First-principles data

monoclinic Bi₄Sb₂Te₉ (Cm, #8), atomically thin sheet, 2-layer; PBE+D3(BJ) (remark: doubtful); electron affinity: 4.34 eV
orthorhombic Cd₂ZnS₂Se (Imm2, #44), (010) slab, 12.1 Å thick; HSE06@PBE; electron affinity: 3.98 eV
rhombohedral B₂NP (R3m, #160), (112̄0) slab, 7.2 Å thick; PBE; electron affinity: 4.83 eV
rhombohedral BiSbSe₂Te (R3m, #160), atomically thin sheet, 1-layer slab; r2SCAN+D3(BJ); electron affinity: 4.62 eV
LiMgN, (101) film, about 12 Å thick, with K for the outermost Li; HSE06; electron affinity: 1.39 eV
rhombohedral Tl₆TeO₆ (R3̄, #148), (0001) slab, 7.5 Å thick; PBE; electron affinity: 3.67 eV
BiSeI (Pnma), (010) surface, 8.4 Å film; HSEsol; electron affinity: 3.78 eV [experimental value: BiSeI (Pnma): electron affinity = 4.1 eV (film, UPS ionisation energy minus the measured optical gap)]
Ti2CO2 (I-4m2), sheet, 3 layers; PBE+D3(BJ); electron affinity: 5.76 eV
rhombohedral Ga₅N₂P₂As (R3m, #160), (112̄0) slab, 5.4 Å thick; r²SCAN; electron affinity: 4.36 eV
orthorhombic BAl₂P₂As (Imm2, #44), (100) slab, 5.5 Å thick; PBEsol; electron affinity: 5.23 eV
cubic NaO₃Br (P2₁3, #198), (001) slab, 13.3 Å thick; HSE06@PBE; electron affinity: 1.71 eV
Sb2Se3 (Pnma), sheet, 1 layer; PBE+D3(BJ); electron affinity: 4.36 eV [experimental value: Sb2Se3 (Pnma): electron affinity = 4.15 eV]
wurtzite ZnS, (101̄0) slab, 6.6 Å thick; HSE06@PBE; electron affinity: 3.20 eV [experimental value: ZnS (zincblende, F-43m): electron affinity = 3.9 eV]
rhombohedral In₂SeS (R3m, #160), atomically thin sheet, 1-layer slab; r2SCAN+D3(BJ) (remark: doubtful); electron affinity: 4.38 eV
GeSi2N4 (P21/m), (010) surface, 7.4 Å film; HSE06@PBE; electron affinity: 4.38 eV
rhombohedral SnSb₂S₂Te₂ (R3m, #160), atomically thin sheet, 2-layer; r2SCAN+rVV10 (remark: doubtful); electron affinity: 5.08 eV